HSEsol predicts that KAg7Ga8Te8S8 (space group P1) has a calculated band gap of 1.6 eV. the study of adsorption in the RPA (on RPBE's orbitals and structures) predicts that CaPd3P (001) (space group P4/nmm) has a RPA energy of atop CO relative to its most stable non-atop site of -0.51 eV. r2SCAN+D4 gives GaGeSe (space group R-3m) a mass density of 5.07 g cm⁻³ and an energy above the lowest-energy combination of other phases of 8 meV per atom. In experiments on Co2MnGa (Fm-3m), the formation enthalpy is -120 kJ/mol (powder, 298 K, high-temperature direct synthesis calorimetry). r2SCAN predicts that Co2MnGa (space group P4/mmm) has an E_f of -0.2 eV per atom. PBEsol, with HSE06's band energies gives rhombohedral Al4C3 (carriers: electrons) a weighted electron mobility μ(m*_DOS/me)^(3/2) of 280 cm² V⁻¹ s⁻¹, a thermopower magnitude at an electron density of 10¹⁸ cm⁻³ from the same model of 470 uV/K and a m*_DOS (electrons, HSE06 bands) of 0.97 m0. HSEsol predicts that In31PTe32S16 (space group Cm) has a magnetization M of 0.0 μB/atom. r2SCAN gives the (101) surface of TmPdGa5 (space group P4/mmm) a WF of 3.7 eV. the study of a defect in HSE06 (with r2SCAN's lattice and size correction) predicts that a Te-on-Nb substitution in GaNb(PO4)2(SO4) (space group Cc) has an EC − ED (HSE06) of 2.78 eV, a defect acceptor charge transition level (CTL) relative to EV from the HSE06 hybrid functional of 1.69 eV and a distance of the deepest charge transition level from the closer band edge, calculated with HSE06 of 1.69 eV. r2SCAN gives Zr5Ge3 (space group P63/mcm) a shear modulus G of 80 GPa and an E-modulus of 200 GPa. r2SCAN predicts that Ir7Al (space group Fm-3m) has a shear modulus G of 203 GPa and an E-modulus of 508 GPa. r2SCAN predicts that LiHfAl6 (space group P4/mmm) has a magnetization M of 0.0 μB/atom. PBEsol predicts that Cs3GaO3 (space group C2/m) has a magnetization M of 0.0 μB/atom. r2SCAN gives Li2FePd3 (space group P4/mmm) an E_f of -0.3 eV per atom. Experiment gives NbSi2 (P6222) a density of 5.7 g/cm³ (hexagonal, 298 K). PBEsol predicts that C40 NbSi2 has a mass density of 5.74 g cm⁻³, an energy above the lowest-energy combination of other phases of -231 meV per atom and a DOS at the Fermi level of 0.38 per eV per atom. r2SCAN gives LiY(SeO4)2 (space group I-4) a V/N of 12 Å3/atom. the study of doping limits (r2SCAN, against HSE06's band edges) predicts that CuAuInGaTe4 (space group I-4) has an n-type Fermi-level limit below EC of 0.31 eV and a p-type Fermi level limit above Ev of -0.16 eV.